## Y5Pt2Bi [#140]
r2SCAN meta-GGA results
ΔHf: -1.03 eV atom⁻¹

## Li9Sm3Hg4 [#5]
r2SCAN meta-GGA results
mean atomic volume: 20.5 Å³/atom

## Rb3CuC4 [#139]
r2SCAN meta-GGA results
theoretical density: 2.58 g/cm^3
energy above the convex hull of competing phases: 288 meV per atom
cohesive energy: 4.32 eV atom⁻¹

## LiCa3TaN4 [P-1]
DFT (PBE) results
total magnetic moment per atom: 0.00 μ_B/atom

## KBO2 [I-42d]
DD-r2SCANH results
bandgap difference (lowest direct − fundamental, DD-r2SCANH): 0.00 eV

## TiICl2 [#12]
r2SCAN+U+rVV10 results
remark: the magnetic order is undecided
E(lowest non-FM order) − E(FM): 0.0 meV per magnetic atom

## α-ReO2
DFT (PBE) results
ΔHf: -1.38 eV atom⁻¹
measured: formation enthalpy = -432.6 kJ/mol, or -1.495 eV/atom (monoclinic, 298 K)

## YB4 [P4/mbm]
DFT (PBE) results
theoretical density: 4.33 g/cm^3
energy above the convex hull of competing phases: -112 meV per atom
cohesive energy: 6.44 eV atom⁻¹
electronic DOS g(EF): 0.11 per eV per atom
measured: density = 4.36 g/cm³ (tetragonal, theoretical (X-ray) density)

## Li3FeF6 [#12]
r2SCAN meta-GGA results
ΔHf: -2.92 eV atom⁻¹

## TiMn4BeGa2 [R-3m]
r2SCAN meta-GGA results
computed bandgap energy: 0.00 eV

## Li2MgSiSe4 [#7]
r2SCAN+rVV10 results
ΔHf: -1.13 eV atom⁻¹

## Fe5Co3 [#127]
r2SCAN meta-GGA results
mean atomic volume: 11.4 Å³/atom

## Eu2WO2N2 [#139]
r2SCAN+rVV10 results
remark: the magnetic order is undecided
maximum magnetic moment on an individual atom: 6.49 μB
saturation magnetic polarisation Js: 1.67 T
Fermi-level spin polarization magnitude: 77 %
E(lowest non-FM order) − E(FM): 0.0 meV per magnetic atom

## VF2 [#60]
a study of an altermagnet's splitting in HSE06 (with r2SCAN+U's k-mesh correction) results
remark: from a coarse k-mesh
HSE06 mean altermagnetic band splitting: 0.006 eV

## Eu2ON [#123]
HSE06 hybrid DFT results
computed bandgap energy: 0.00 eV

## Ag2FeSnSe4 [#121]
r2SCAN meta-GGA results
theoretical density: 5.58 g/cm^3
energy above the convex hull of competing phases: 17 meV per atom
cohesive energy: 3.28 eV atom⁻¹

## CrSiTe3 [#148]
r2SCAN+rVV10 results
theoretical density: 5.50 g/cm^3
energy above the convex hull of competing phases: -62 meV per atom
cohesive energy: 3.54 eV atom⁻¹
measured: density = 5.621 g/cm³ (hexagonal, calculated from X-ray cell)

## HgSe6Br2 [#12]
HSE06 hybrid DFT results
computed minimum direct band gap: 1.86 eV

## FrBeHBr2 [#19]
HSE06+D3 results
ΔHf: -1.16 eV atom⁻¹

## BaCuB2O5 [#5]
r2SCAN meta-GGA results
mean atomic volume: 13.2 Å³/atom
measured: volume = 13.04 Å³/atom (diffraction)

## CO2 [I-42d]
DFT (PBE) results
ΔHf: -0.86 eV atom⁻¹

## RbAg3O2 [#66]
r2SCAN meta-GGA results
theoretical density: 5.24 g/cm^3
cohesive energy: 2.98 eV atom⁻¹

## NbO2I [#62]
r2SCAN meta-GGA results
total magnetic moment per atom: 0.00 μ_B/atom

## AgNbF6 [R-3]
r2SCAN meta-GGA results
mean atomic volume: 16.1 Å³/atom